## VV⁰ with Sn at a back site in 3C-SiC strained by (−0.2%, −0.2%, −0.2%)
r²SCAN hyperfine tensor results
dipolar part b of the ¹³C hyperfine tensor at C1: 20.7 MHz

## H-Si(NH)-S-Si-Cl dimer structure at +0.5% strain
Quantum ESPRESSO (PBE, equivalent core) results
N 1s core-level shift: -1.32 eV
right-atom Si 2p BE shift: 1.21 eV

## InAlO3 in Pnma
DFT-r2SCAN results
heat of formation: -2.53 eV atom⁻¹

## CdTe:Na ([Na] = 10^20.2 cm⁻³, growth temperature 700 °C, anion share 0.1)
VASP (PBEsol with hybrid band edges) results
acceptor level measured from the valence-band edge: 0.0498 eV
common logarithm of the compensating charge per cubic centimetre: 19.41
dopant supersaturation: 0.0224 eV

## Y<sub>2</sub>BrF<sub>5</sub> in No. 147
G₀W₀@r²SCAN results
lowest direct QP gap from one-shot GW starting from r2SCAN: 8.15 eV
E<sub>g</sub>,dir − E<sub>g</sub> (G0W0 on r2SCAN): 0.00 eV

## PbFe<sub>2</sub>As<sub>2</sub> in No. 6
DFT-r2SCAN results
crystal density: 7.75 g/cm³
cohesive energy per atom: 3.60 eV atom⁻¹

## C40 niobium disilicide in No. 180, point defect Si<sub>i</sub>
DFT-r2SCAN results
E<sub>bind</sub> (single Si interstitial): -2.78 eV
ΔV<sub>rel</sub>(Si_i): 23.2 Å³
net spin moment change of the simulation cell after inserting one silicon atom: 0.00 μ_B

## Cs3NaW2O8 in P-3m1
DFT-r2SCAN results
stabilization energy due to electron self-trapping: 1.23 eV
electron polaron level below the CBM: 2.85 eV
depth of the small electron polaron state localised on tungsten: 2.85 eV

## SrLaAl4 in Immm
DFT-r2SCAN results
crystal density: 3.45 g/cm³
cohesive energy per atom: 3.72 eV atom⁻¹
N(E<sub>F</sub>): 0.533 per eV per atom

## Ga<sub>3</sub>IrSc<sub>3</sub>Ge<sub>2</sub> in No. 6, point defect H<sub>i</sub>
DFT-r2SCAN results
E<sub>bind</sub> (single H interstitial): -0.33 eV
ΔV<sub>rel</sub>(H_i): 1.9 Å³
net spin moment change of the simulation cell after inserting one hydrogen atom: 0.00 μ_B

## ZnTe:Li ([Li] = 10^19 cm⁻³, growth temperature 900 °C, anion share 1)
HSE (33% exact exchange) defect energies in mass action results
log10 of the free hole concentration p in cm⁻³: 18.98

## tantalum carbosulfide in No. 160
r²SCAN+rVV10 results
interlayer sliding barrier: 1.41 meV/Å²

## Re(0001)-supported Au<sub>3</sub>Pd with an interlayer of Pd (150 °C)
VASP (RPBE) results
energy of the most favorable exchange with the second layer: 0.71 eV
adsorption energy per adsorbed CO: -0.704 eV
M–CO stretching frequency of atop CO: 378 cm^-1
stretching frequency ν(C–O) for top-site CO: 2070 cm^-1

## Ba3IrC in Immm
r²SCAN+rVV10 results
calculated electronic band gap: 0.00 eV

## Al<sub>2</sub>CuMg in No. 63
DFT-PBEsol results
heat of formation: -0.18 eV atom⁻¹
measured: formation enthalpy -63.3 kJ/mol

## InPt<sub>2</sub>Pa in No. 225
DFT-r2SCAN results
heat of formation: -0.86 eV atom⁻¹

## Ba(OH)<sub>2</sub>·H<sub>2</sub>O in No. 26
DFT-r2SCAN results
crystal density: 3.70 g/cm³
formation energy with respect to competing phases: -4 meV/atom
cohesive energy per atom: 4.11 eV atom⁻¹
measured: Ba(OH)2(H2O) (phase not stated): density 3.743 g/cm³ (298 K)

## K2Si4O9 in P-3
r²SCAN+rVV10 results
crystal density: 2.34 g/cm³
formation energy with respect to competing phases: 48 meV/atom
cohesive energy per atom: 5.98 eV atom⁻¹
measured: K2Si4O9 (phase not stated): density 2.335 g/cm³

## BiTlF<sub>8</sub> in No. 65
DFT-r2SCAN results
energy separation between the highest and second-highest valence bands at the VBM k-point: 0.23 eV
minimum energy separation to the next conduction band for states near the CBM: 2.74 eV
smallest separation ΔE<sub>min</sub> to the next band for near-edge hole states: 0.12 eV

## RhIr2SnB in P4/mbm
DFT-r2SCAN results
average volume per atom: 14.3 Å^3/atom

## Al<sub>2</sub>CuCa in No. 63
DFT-r2SCAN results
heat of formation: -0.30 eV atom⁻¹

## calcium ferrite-type AlNaSiO<sub>4</sub>
DFT-r2SCAN results
ε<sub>∞</sub> (r2SCAN): 2.95

## Os<sub>4</sub>ZrCe in No. 164
DFT-PBE results
heat of formation: -0.28 eV atom⁻¹

## Mg<sub>13</sub>Tm<sub>4</sub>Nd<sub>3</sub> in No. 25
DFT-r2SCAN results
remark: 4f moments left out
magnetic moment: 0.00 μ_B/atom

## LaCuSe2 in P21/c
DFT-r2SCAN results
crystal density: 6.42 g/cm³
formation energy with respect to competing phases: -17 meV/atom
cohesive energy per atom: 4.77 eV atom⁻¹
measured: density 6.65 g/cm³ (monoclinic, X-ray)

## zircon scandium vanadate
DFT-r2SCAN results
heat of formation: -3.14 eV atom⁻¹

## OsThSi<sub>3</sub> in No. 107
DFT-r2SCAN results
average volume per atom: 17.9 Å^3/atom

## LiTl2CoCl6 in Fm-3m
DFT-HSE06 results
calculated direct band gap: 2.37 eV

## Yb3GeO in Pnma, (120) surface
r²SCAN+rVV10 results
E<sub>surf</sub>: 1.17 J/m²

## GaTl<sub>3</sub>S<sub>3</sub> in No. 2, treated as non-magnetic
optB86b-vdW results
average volume per atom: 26.4 Å^3/atom

## AlP with 47% InP, doped with 10^16.9 cm⁻³ Mg, grown at 720 °C with anion share 0.5 and 10^−1 bar of hydrogen, annealed at 550 °C
VASP (PBEsol) results
log10 of the free hole concentration p in cm⁻³: 16.88
acceptor level measured from the valence-band edge: 0.0587 eV
dopant supersaturation: -0.316 eV

## cubic iron germanide
DFT-r2SCAN results
maximum local moment m<sub>max</sub>: 2.26 μ_B
magnetization: 0.00 T
absolute spin polarisation at the Fermi level: 0.0 %
energy change from FM to the most stable non-FM ordering: -16 meV per magnetic atom
measured: ordered moment 1 μB (cubic B20, for Fe, quoted from earlier work), saturation moment per atom 0.5 μB (B20, bulk, field-saturated helimagnet)